TiTaVN3 (space group Imm2, #44) by AM05 → density of states within about 0.2 eV of the Fermi level 0.557 states/eV per atom
BiVSe4 (space group P-6m2, #187), under biaxial strain of +1.5% in the (0001) plane, other dimensions fixed by PBE+D3(BJ) → net magnetic moment 0.2 μB per atom
Ge2Si (space group I-4m2, #119), -1% isotropic strain within the (110) plane by GFN1-xTB (tight binding) (remark: doubtful: the gap is so narrow that the bands may be inverted) → mean electron effective mass 0.28 electron masses
spinel Y2CdS4 (space group Fd-3m, #227) by PET-OMAD-S (machine-learned potential) → volume 25 Å³ per atom
B2CS (space group R3m, #160), at p = 4.5 GPa by DFT (PBEsol) → calculated smallest direct gap 2.821 eV
pyrite-type zinc diselenide by PBE+D3(BJ) → lattice constant a 6.255 Å, density 6.061 g/cm³, mean distance to the nearest neighbour 2.464 Å, shortest distance from Zn to another atom 2.626 Å [experiment: a = 6.293 Å]
Sr3CdF8 (space group Pm-3m, #221) by PBE+D3 → lowest optical phonon at the zone centre (negative if imaginary) 39.99 cm⁻¹
RuV3O8 (space group Pmmm, #47) by PET-OMat-S (machine-learned potential) (remark: doubtful: it relaxed to a cell whose proportions differ from the given one's by over 8%) → shear modulus (Hill average) 103.2 GPa, Young's modulus (Hill average) 268.8 GPa, Poisson's ratio (Hill average) 0.303, longitudinal speed of sound in a polycrystal 8.491 km/s, transverse speed of sound in a polycrystal 4.516 km/s, elastic Debye temperature 687.2 K
GeSi5 (space group I-4m2, #119) by r2SCANh → calculated band gap 1.2 eV
Ta2NbC3 (space group I4/mmm, #139) by DFT (PBEsol) → bulk modulus 337 GPa
VCuNi (space group Imm2, #44) by PET-OMat-S (machine-learned potential) → formation energy -0.1 eV per atom
K3Sb2Cl9 (space group P321, #150) by PBE0@PBE → calculated band gap 3.8 eV
La2PbSnO6 (space group P4/mmm) by DFT (PBEsol) → volume 15 Å³ per atom
dilead trioxide (space group Cmcm, #63), under uniaxial strain of +2% in the [100] direction by PET-MAD-S 1.6 (machine-learned potential) → volume 16 Å³ per atom [experiment: unstrained Pb2O3 (P21/c): volume = 15.28 Å³/atom (diffraction)]
B2NSb (space group Amm2, #38) by PBE+D3(BJ) (remark: doubtful) → density of states within about 0.4 eV of the Fermi level 0.279 states/eV per atom
portlandite (CaH2O2) by HSE06 hybrid DFT → calculated band gap 6.0 eV
ordered Ge0.5Si0.5O2 (space group I4_1md, #109) by DFT (PBEsol) → calculated smallest direct gap 2.547 eV
Ti2MnIr (space group P4/mmm, #123) by PET-OMat-S (machine-learned potential) → elastic constant C44 80.62 GPa, Poisson's ratio (Hill average) 0.293, longitudinal speed of sound in a polycrystal 5.745 km/s, transverse speed of sound in a polycrystal 3.110 km/s, elastic Debye temperature 428.2 K
Ir3Ni2Si10 (space group I4/mmm, #139) by DFT (PBE) → density 7.335 g/cm³, mean distance to the nearest neighbour 2.407 Å, lattice constant a 3.963 Å, lattice constant c 28.10 Å, mean distance from the Ir site to its 8 nearest neighbours 2.465 Å
BiSbSe3 (space group R3m, #160) by PBE+D3(BJ) → volume 27 Å³ per atom
rock-salt LaAs (space group Fm-3m) by PET-MAD-S 1.6 (machine-learned potential) → bulk modulus 61 GPa [experiment: bulk modulus = 92 GPa]
In2GaPAs2 (space group Cm, #8) by SevenNet-l3i5 (machine-learned potential) → shear modulus (Hill average) 29.60 GPa, Young's modulus (Hill average) 75.24 GPa
ZnCu2P2 (space group I4/mmm, #139) by DFT (PBEsol) → lowest optical phonon at the zone centre (negative if imaginary) -58.75 cm⁻¹
HfWO4 (space group Pc, #7), under uniaxial strain of +3% in the [001] direction by DFT (PBE) → density of states within about 0.4 eV of the Fermi level 0.355 states/eV per atom, energy relative to the unstrained cell 7.301 meV/atom, uniaxial stress, positive in tension 7.251 GPa